Computed values

Formula  Space group  Case  Theory  Result  observed
YMgGa  Pnma  -  PBE  energy of formation -0.48 eV/atom  -
monoclinic KLiV2O6  C2/c  -  r2SCAN  energy of formation -2.54 eV/atom  -
Ba3Si2O7  C2  -  HSE06  volume 16.0 Å³/atom  -
SrGe4N6  Cm  -  r2SCAN  net moment 0.00 μB/atom  -
orthorhombic K2BeTiO4  C2221  -  r2SCAN  volume 14.2 Å³/atom  -
orthorhombic Mo3B  Cmcm  -  r2SCAN  net moment 0.00 μB/atom  -
Ni2VSe4  Cm  -  r2SCAN  density 6.43 g/cm³; energy above competing phases 50 meV/atom; cohesive energy 3.99 eV/atom; states at Fermi level 0.50 per eV per atom  -
TlPt2S3  P-3m1  -  r2SCAN+rVV10  net moment 0.00 μB/atom  -
monoclinic Ta2O4ICl  C2/m  -  r2SCAN+rVV10  energy of formation -2.53 eV/atom  -
orthorhombic Tl2Cu2SnS4  Ibam  compare: mixture  PBE  volume in PBE 23.78 Å³ per atom; formation energy in PBE -0.318 eV per atom  volume = 22.58 Å³/atom (175 K, diffraction)
hexagonal La2YI3  P6322  -  r2SCAN+rVV10  net moment 0.00 μB/atom  -
tetragonal Li2ZnSi4  I-4  -  r2SCAN  energy of formation -0.11 eV/atom  -
IrTe2I  Iba2  -  r2SCAN+rVV10  energy of formation -0.34 eV/atom  -
orthorhombic ThClF3  Cmcm  -  HSE06  calculated least direct gap 6.56 eV; density 6.51 g/cm³; energy above competing phases 91 meV/atom  -
cubic BaSnO3  Pm-3m  -  PBE  net moment 0.00 μB/atom  -
tetragonal Fe8Co2Be5Si5  I4/m  no spin  r2SCAN  density 6.58 g/cm³; cohesive energy 4.67 eV/atom; states at Fermi level 0.921 per eV per atom  -
tetragonal Li4FeO5  I4/m  -  r2SCAN+U  density 3.29 g/cm³; states at Fermi level 0.271 per eV per atom  -
Cs2Se2  P-62m  -  r2SCAN+rVV10  volume 43.1 Å³/atom  -
cubic LaMgAg2  Fm-3m  -  r2SCAN  density 6.65 g/cm³; cohesive energy 3.10 eV/atom; states at Fermi level 1.10 per eV per atom  -
monoclinic Pb2O(SeO4)  C2/m  -  PBE  density 6.76 g/cm³; energy above competing phases -14 meV/atom; cohesive energy 4.02 eV/atom  -
monoclinic Cs3K(O2)2  Pm  -  r2SCAN  net moment 0.00 μB/atom  -
tetragonal UPt2Cd2  I4/mmm  -  r2SCAN  largest atomic moment 1.81 μB; magnetisation 0.00 T; size of the spin polarisation at Fermi level 0.0 %; lead of parallel spins over the best other order -19 meV per magnetic atom  -
Li3CaF5  Cmcm  -  r2SCAN  shear modulus 42 GPa; Young's modulus 104 GPa  -
rhombohedral Lu3Pt4  R-3  -  PBE  bulk modulus 123 GPa  -